Task: estimate the MACE-MPA-0 (machine-learned potential) result for NiFe in R-3m, no. 166.
Answer: V/N 11 A^3/atom
In experiments on NiFe (P4/mmm), the volume is 11.49 Å³/atom (diffraction).

Task: estimate the PBE result for ZnSiN2 in R-3m (-3% biaxial strain in the (0001) plane).
Answer: strain energy 32.19 meV per atom and mean in-plane stress (negative in compression) -20.47 GPa

Task: estimate the PBEsol result for a nanosheet of PbTe.
Answer: EA 3.4 eV

Task: estimate the PBE result for a nanosheet of Mo2S2SeTe (remark: doubtful).
Answer: IP 4.8 eV

Q: What does PET-OMat-S (machine-learned potential) give for K3Na3Cu6As4 in Cm, no. 8?
A: The bulk modulus K is 24 GPa.

Q: What does PBE+D3(BJ) give for InVP2I2 in P-6m2, no. 187?
A: The heat of formation is -0.3 eV per atom.

Task: estimate the PBEsol result for Nb2CN in Cmmm, no. 65 (Cmmm configuration).
Answer: mean density of states in a window of roughly ±0.4 eV centred on EF 0.398 states/eV per atom and ΔE relative to the Amm2 configuration -6.888 meV per atom

Task: estimate the vdW-DF-C09 result for LiMg2Zn in Fm-3m, no. 225 (lattice fixed to that of LiMg2Hg).
Answer: mean density of states in a window of roughly ±0.2 eV centred on EF 0.252 states/eV per atom, average Fermi velocity 11.23 10⁵ m/s, VRH shear modulus G 32.50 GPa, polycrystalline Young's modulus (Hill) 75.32 GPa, C11 59.63 GPa and C12 25.34 GPa

Task: estimate the PET-OMat-S (machine-learned potential) result for CsCoCl3 in P63/mmc.
Answer: V/N 28 A^3/atom
When it is measured, the volume is 27.09 Å³/atom (diffraction).

Task: estimate the LDA result for Ta2HfMoSe8 in P3m1.
Answer: mean density of states in a window of roughly ±0.4 eV centred on EF 0.449 states/eV per atom

Q: What does PBEsol give for HfSnP2I2 in Pm (remark: doubtful: it includes the strain energy of another functional's geometry)?
A: The heat of formation is -0.5 eV per atom.

Q: What does r2SCAN+rVV10 give for AlBN2 in Aem2, no. 39?
A: The calculated E_gap is 2.8 eV.

Task: estimate the PET-MAD-S 1.6 (machine-learned potential) result for Ge2Sb2SeSTe3 in Cm (at 8 GPa).
Answer: V/N 25 A^3/atom

Q: What does vdW-DF-cx give for L21 Co2FeAl?
A: The average Fermi velocity is 5.989 10⁵ m/s and the highest spin moment of any atom is 2.780 μB.
As measured, CoFe0.5Al0.5 (Pm-3m) has an ordered moment of 2.68 μB (film, 10 nm, for Fe, 300 K, XMCD sum rules).

Q: What does PBE give for wurtzite SiGe in P63mc?
A: The V/N is 22 A^3/atom.

Q: What does PBEsol give for TeSiO4 in Cmmm, no. 65 (remark: doubtful: the gap is so narrow that the bands may be inverted)?
A: The hole eff. mass (directional harmonic avg.) is 0.511 m₀.

Q: What does PBE0@PBE give for In2AlP2As in Imm2 (on the lattice of In2GaP2As)?
A: The calculated E_gap is 2.4 eV.

Q: What does PET-OMAD-S (machine-learned potential) give for HfTa2Nb2C5 in Imm2, no. 44 ((001) biaxial strain, ε = +3%)?
A: The strain energy is 31.16 meV per atom and the mean in-plane stress (negative in compression) is 14.66 GPa.

Q: What does PBEsol give for TiNb2MoN4 in P3m1 (-1% biaxial strain in the (11-20) plane)?
A: The V/N is 10 A^3/atom.

Task: estimate the PET-MAD-S 1.6 (machine-learned potential) result for GaInN2 in P4/nmm.
Answer: heat of formation 0.0 eV per atom

Task: estimate the PBEsol result for Li2TaNbO6 in C2 (+2% uniaxial strain along [010]).
Answer: distance from niobium to the furthest atom in its first coordination sphere 2.052 Å and avg. transverse strain εT -0.170 %

Task: estimate the RPBE+D3 result for Mg2PCl in P3m1, no. 156.
Answer: calculated E_gap 1.9 eV

Task: estimate the PBEsol result for ZnHgSSe in R3m, no. 160.
Answer: crystallographic density Dx 6.553 g/cm³, average nearest-neighbor distance 2.405 Å, lattice constant a 4.073 Å, unit-cell edge length c 19.95 Å and Zn-site bond length averaged over the 4 nearest neighbours 2.431 Å

Task: estimate the r2SCAN result for a nanosheet of VPBr.
Answer: magnetic moment per atom 0.2 μB per atom